Relaxed structures from a DFT study of B on N's site in GaN (P63mc)

They can include metastable forms, forms that only their symmetry keeps from distorting, and reference structures, such as a clean host or a free molecule. Many lattices were held, and may come from another functional.

A supercell with the defect (1 B, 36 Ga and 35 N atoms, charge -1, net moment 1 μB), relaxed in r2SCAN:
72
Lattice="9.567 0 0 4.7835 8.2853 0 0 0 10.3854" pbc="T T T"
Ga 6.41 1.836 0.009
Ga 4.78 4.6 0.009
Ga 9.572 7.368 -0.001
Ga 12.767 7.394 0.009
B 9.571 1.843 1.93
N 7.925 4.652 1.942
N 6.397 7.298 1.941
N 3.195 1.816 1.954
N 6.363 1.832 1.964
N 4.757 4.587 1.96
N 11.143 4.62 1.954
N 9.568 7.365 1.956
N 12.74 7.355 1.964
Ga 1.579 0.842 2.588
Ga 4.781 0.918 2.594
Ga 3.151 3.66 2.58
Ga 6.37 3.678 2.582
Ga 9.492 3.707 2.589
Ga 4.776 6.438 2.582
Ga 7.976 6.446 2.595
Ga 11.158 6.442 2.594
Ga 7.966 0.915 2.681
N 3.181 3.678 4.542
N 6.37 3.68 4.546
N 4.778 6.438 4.546
N 1.615 0.897 4.578
N 4.783 0.917 4.552
N 7.937 0.899 4.63
N 9.557 3.712 4.578
N 7.975 6.446 4.552
N 11.158 6.445 4.552
Ga 9.569 1.842 5.145
Ga 3.19 1.838 5.183
Ga 6.361 1.846 5.21
Ga 4.775 4.598 5.184
Ga 7.959 4.608 5.192
Ga 11.159 4.606 5.184
Ga 12.752 7.347 5.21
Ga 6.376 7.351 5.192
Ga 9.567 7.364 5.194
N 3.207 1.849 7.135
N 9.577 1.846 7.116
N 4.782 4.602 7.146
N 7.957 4.61 7.139
N 11.178 4.615 7.135
N 6.377 7.347 7.139
N 6.373 1.85 7.158
N 9.572 7.367 7.151
N 12.761 7.355 7.158
Ga 1.607 0.916 7.74
Ga 9.57 3.695 7.741
Ga 4.787 0.924 7.8
Ga 7.984 0.927 7.765
Ga 3.188 3.681 7.791
Ga 6.376 3.685 7.799
Ga 4.785 6.44 7.799
Ga 7.975 6.445 7.79
Ga 11.166 6.445 7.801
N 1.64 0.901 9.662
N 7.986 0.928 9.704
N 3.186 3.68 9.747
N 9.573 3.731 9.662
N 7.981 6.449 9.737
N 4.801 0.925 9.75
N 6.379 3.684 9.752
N 4.786 6.443 9.751
N 11.174 6.456 9.751
Ga 9.628 1.876 10.338
Ga 3.185 1.829 10.384
Ga 7.986 4.603 10.377
Ga 11.149 4.605 10.384
Ga 6.385 7.376 10.377

A supercell with the defect (1 B, 96 Ga and 95 N atoms, charge -1, net moment 1 μB), relaxed in r2SCAN:
192
Lattice="12.756 0 0 6.378 11.047 0 0 0 15.5782" pbc="T T T"
Ga 3.181 1.829 0
Ga 6.386 1.84 0.003
Ga 9.6 1.837 0.014
Ga 4.775 4.598 0.005
Ga 7.977 4.6 0.005
Ga 14.336 4.602 0.001
Ga 6.378 7.369 0.005
Ga 9.571 7.366 0.001
Ga 12.758 7.367 0
Ga 15.948 7.372 0.003
Ga 11.164 10.128 -0.001
Ga 14.36 10.132 0.003
Ga 17.552 10.156 0.014
B 12.759 1.848 1.937
N 11.108 4.672 1.947
N 8.004 10.044 1.946
N 3.198 1.815 1.957
N 6.374 1.837 1.958
N 9.547 1.833 1.97
N 4.761 4.589 1.961
N 7.957 4.597 1.96
N 14.335 4.628 1.957
N 6.366 7.352 1.96
N 9.559 7.36 1.954
N 12.753 7.374 1.958
N 15.94 7.363 1.958
N 11.167 10.12 1.958
N 14.35 10.126 1.961
N 17.522 10.107 1.97
Ga 1.58 0.833 2.595
Ga 4.782 0.914 2.597
Ga 7.966 0.92 2.601
Ga 3.147 3.659 2.588
Ga 6.363 3.678 2.593
Ga 9.567 3.68 2.592
Ga 12.679 3.714 2.596
Ga 4.772 6.432 2.593
Ga 7.967 6.44 2.592
Ga 14.345 6.448 2.597
Ga 11.149 6.468 2.6
Ga 6.375 9.203 2.591
Ga 9.581 9.183 2.599
Ga 12.759 9.208 2.597
Ga 15.94 9.198 2.602
Ga 11.153 0.909 2.688
N 1.614 0.896 4.585
N 4.785 0.917 4.556
N 7.964 0.919 4.561
N 11.124 0.899 4.639
N 3.179 3.677 4.552
N 6.371 3.68 4.553
N 9.561 3.682 4.557
N 12.745 3.714 4.588
N 4.778 6.44 4.553
N 7.97 6.442 4.552
N 14.348 6.449 4.557
N 11.157 6.452 4.56
N 6.375 9.201 4.557
N 9.571 9.199 4.56
N 12.756 9.207 4.556
N 15.939 9.199 4.561
Ga 3.186 1.835 5.192
Ga 6.372 1.84 5.194
Ga 9.549 1.846 5.215
Ga 12.756 1.843 5.154
Ga 4.773 4.597 5.185
Ga 7.967 4.602 5.188
Ga 11.152 4.61 5.203
Ga 14.344 4.606 5.193
Ga 6.374 7.36 5.188
Ga 9.563 7.363 5.196
Ga 12.754 7.366 5.194
Ga 15.941 7.361 5.194
Ga 7.973 10.115 5.203
Ga 11.16 10.125 5.194
Ga 14.35 10.126 5.197
Ga 17.534 10.108 5.216
N 12.755 1.841 7.138
N 4.782 4.602 7.145
N 7.965 4.603 7.148
N 6.374 7.358 7.148
N 3.192 1.841 7.153
N 6.376 1.841 7.152
N 9.555 1.845 7.169
N 11.15 4.607 7.161
N 14.352 4.606 7.154
N 9.562 7.362 7.153
N 12.754 7.366 7.152
N 15.944 7.363 7.152
N 7.97 10.115 7.16
N 11.161 10.124 7.151
N 14.349 10.126 7.155
N 17.537 10.114 7.169
Ga 1.59 0.92 7.775
Ga 4.782 0.919 7.788
Ga 7.967 0.919 7.797
Ga 11.162 0.921 7.776
Ga 3.188 3.682 7.784
Ga 6.374 3.682 7.789
Ga 9.558 3.686 7.794
Ga 12.753 3.68 7.774
Ga 4.781 6.44 7.789
Ga 7.968 6.441 7.79
Ga 11.159 6.446 7.79
Ga 14.349 6.444 7.789
Ga 6.376 9.197 7.794
Ga 9.567 9.203 7.79
Ga 12.755 9.205 7.792
Ga 15.941 9.201 7.797
N 1.599 0.919 9.734
N 4.79 0.919 9.742
N 11.162 0.921 9.735
N 3.195 3.686 9.736
N 6.379 3.683 9.747
N 9.562 3.686 9.745
N 12.757 3.688 9.734
N 4.784 6.444 9.747
N 7.972 6.444 9.747
N 11.163 6.451 9.744
N 14.353 6.451 9.743
N 6.378 9.2 9.745
N 9.573 9.204 9.743
N 12.759 9.208 9.748
N 7.972 0.92 9.75
N 15.944 9.206 9.751
Ga 3.195 1.844 10.371
Ga 6.38 1.842 10.391
Ga 9.569 1.843 10.38
Ga 12.759 1.843 10.367
Ga 4.784 4.603 10.389
Ga 7.972 4.604 10.392
Ga 11.159 4.607 10.373
Ga 14.356 4.607 10.371
Ga 6.378 7.364 10.392
Ga 9.568 7.365 10.387
Ga 12.758 7.367 10.387
Ga 15.947 7.366 10.391
Ga 7.975 10.123 10.373
Ga 11.164 10.128 10.387
Ga 14.352 10.128 10.393
Ga 17.542 10.128 10.38
N 3.204 1.848 12.317
N 6.384 1.842 12.345
N 9.569 1.845 12.331
N 12.763 1.845 12.314
N 4.785 4.603 12.344
N 7.972 4.603 12.346
N 11.152 4.611 12.32
N 14.364 4.612 12.318
N 6.378 7.363 12.346
N 9.567 7.364 12.34
N 12.759 7.367 12.34
N 15.949 7.369 12.345
N 7.975 10.114 12.32
N 11.165 10.127 12.34
N 14.355 10.129 12.347
N 17.544 10.125 12.331
Ga 1.61 0.915 12.94
Ga 12.759 3.698 12.941
Ga 4.785 0.923 12.984
Ga 7.982 0.924 12.989
Ga 11.169 0.925 12.967
Ga 3.186 3.68 12.981
Ga 6.378 3.682 12.989
Ga 9.572 3.682 12.984
Ga 4.784 6.443 12.989
Ga 7.974 6.444 12.988
Ga 11.163 6.444 12.981
Ga 14.353 6.444 12.984
Ga 6.38 9.21 12.984
Ga 9.568 9.206 12.981
Ga 12.759 9.208 12.986
Ga 15.953 9.211 12.989
N 1.639 0.899 14.858
N 4.795 0.922 14.937
N 7.986 0.927 14.943
N 11.171 0.926 14.901
N 3.183 3.679 14.937
N 6.378 3.684 14.943
N 9.572 3.682 14.939
N 12.76 3.73 14.859
N 4.784 6.443 14.942
N 7.973 6.444 14.942
N 11.163 6.453 14.931
N 14.357 6.453 14.936
N 6.38 9.209 14.939
N 9.575 9.203 14.931
N 12.764 9.21 14.94
N 15.957 9.214 14.943
Ga 12.815 1.873 15.537
Ga 11.175 4.604 15.574
Ga 7.979 10.137 15.573

A supercell with the defect (1 B, 36 Ga and 35 N atoms, charge -1, net moment 1 μB), relaxed in HSE06 with r2SCAN's correction to the forces for the k-mesh:
72
Lattice="9.5511 0 0 4.7755 8.2715 0 0 0 10.3603" pbc="T T T"
Ga 3.18 1.827 0.001
Ga 6.4 1.834 0.011
Ga 4.773 4.594 0.012
Ga 11.131 4.598 0.001
Ga 9.558 7.357 0.002
Ga 12.747 7.384 0.011
B 9.555 1.841 1.926
N 7.907 4.643 1.941
N 6.383 7.282 1.941
N 3.186 1.81 1.954
N 6.349 1.826 1.963
N 4.745 4.576 1.959
N 11.122 4.611 1.953
N 9.548 7.35 1.956
N 12.716 7.34 1.963
Ga 1.576 0.834 2.589
Ga 4.769 0.914 2.59
Ga 3.142 3.651 2.577
Ga 6.356 3.67 2.578
Ga 9.471 3.705 2.589
Ga 4.765 6.425 2.578
Ga 7.959 6.433 2.591
Ga 11.136 6.429 2.59
Ga 7.943 0.908 2.68
N 4.777 0.917 4.546
N 3.178 3.673 4.536
N 6.361 3.676 4.54
N 4.772 6.429 4.54
N 7.963 6.437 4.546
N 11.142 6.437 4.546
N 1.616 0.896 4.574
N 7.926 0.9 4.623
N 9.543 3.71 4.575
Ga 9.555 1.842 5.132
Ga 3.187 1.836 5.174
Ga 6.352 1.845 5.2
Ga 4.768 4.591 5.174
Ga 7.947 4.602 5.184
Ga 11.142 4.601 5.174
Ga 6.366 7.34 5.183
Ga 12.732 7.337 5.199
Ga 9.552 7.354 5.185
N 3.198 1.843 7.122
N 6.358 1.844 7.144
N 9.556 1.84 7.101
N 4.77 4.591 7.134
N 7.939 4.6 7.127
N 11.156 4.604 7.122
N 6.362 7.331 7.127
N 12.736 7.34 7.144
N 9.552 7.352 7.138
Ga 1.601 0.912 7.723
Ga 7.966 0.922 7.746
Ga 9.55 3.686 7.723
Ga 4.776 0.92 7.785
Ga 3.179 3.673 7.775
Ga 6.361 3.677 7.783
Ga 4.773 6.427 7.782
Ga 7.958 6.432 7.775
Ga 11.144 6.432 7.785
N 1.639 0.9 9.64
N 9.558 3.727 9.641
N 4.793 0.925 9.731
N 7.971 0.926 9.68
N 3.182 3.676 9.728
N 6.37 3.679 9.732
N 4.779 6.434 9.732
N 7.969 6.439 9.718
N 11.157 6.447 9.731
Ga 9.61 1.872 10.307
Ga 7.974 4.596 10.355
Ga 6.375 7.365 10.354

A supercell with the defect (1 B, 36 Ga and 35 N atoms, charge -1, net moment 1 μB), relaxed in PBEsol with r2SCAN's correction to the forces for the k-mesh:
72
Lattice="9.5416 0 0 4.7708 8.2633 0 0 0 10.3637" pbc="T T T"
Ga 3.176 1.826 0.002
Ga 6.393 1.833 0.011
Ga 4.769 4.591 0.013
Ga 11.12 4.593 0.002
Ga 9.548 7.35 0.003
Ga 12.734 7.377 0.012
B 9.542 1.835 1.93
N 7.902 4.636 1.941
N 6.376 7.277 1.941
N 3.184 1.809 1.952
N 6.34 1.825 1.961
N 4.741 4.572 1.959
N 11.111 4.605 1.952
N 9.539 7.342 1.955
N 12.703 7.331 1.961
Ga 1.572 0.84 2.59
Ga 4.764 0.911 2.594
Ga 3.14 3.648 2.579
Ga 6.351 3.666 2.58
Ga 9.466 3.693 2.59
Ga 4.761 6.42 2.58
Ga 7.951 6.425 2.594
Ga 11.123 6.422 2.593
Ga 7.938 0.908 2.675
N 4.773 0.917 4.546
N 3.175 3.67 4.535
N 6.356 3.673 4.539
N 4.768 6.423 4.539
N 7.956 6.431 4.546
N 11.13 6.431 4.545
N 1.615 0.896 4.574
N 7.917 0.899 4.621
N 9.534 3.706 4.574
Ga 9.546 1.84 5.133
Ga 3.184 1.836 5.178
Ga 6.346 1.844 5.202
Ga 4.764 4.588 5.177
Ga 7.939 4.598 5.186
Ga 11.132 4.596 5.177
Ga 6.36 7.333 5.186
Ga 9.543 7.347 5.188
Ga 12.72 7.33 5.202
N 3.195 1.841 7.123
N 6.351 1.842 7.145
N 9.547 1.838 7.101
N 4.765 4.586 7.135
N 7.931 4.595 7.128
N 11.145 4.599 7.123
N 6.355 7.323 7.128
N 9.542 7.344 7.139
N 12.723 7.332 7.145
Ga 1.598 0.911 7.727
Ga 7.958 0.921 7.748
Ga 9.54 3.682 7.727
Ga 4.77 0.918 7.788
Ga 3.176 3.669 7.78
Ga 6.355 3.673 7.787
Ga 4.768 6.42 7.787
Ga 7.949 6.425 7.78
Ga 11.133 6.425 7.788
N 1.635 0.901 9.644
N 9.549 3.721 9.644
N 4.788 0.925 9.733
N 7.963 0.926 9.683
N 3.18 3.673 9.73
N 6.364 3.676 9.735
N 4.775 6.429 9.735
N 7.961 6.433 9.721
N 11.146 6.44 9.734
Ga 9.599 1.87 10.321
Ga 7.967 4.591 10.36
Ga 6.369 7.36 10.36
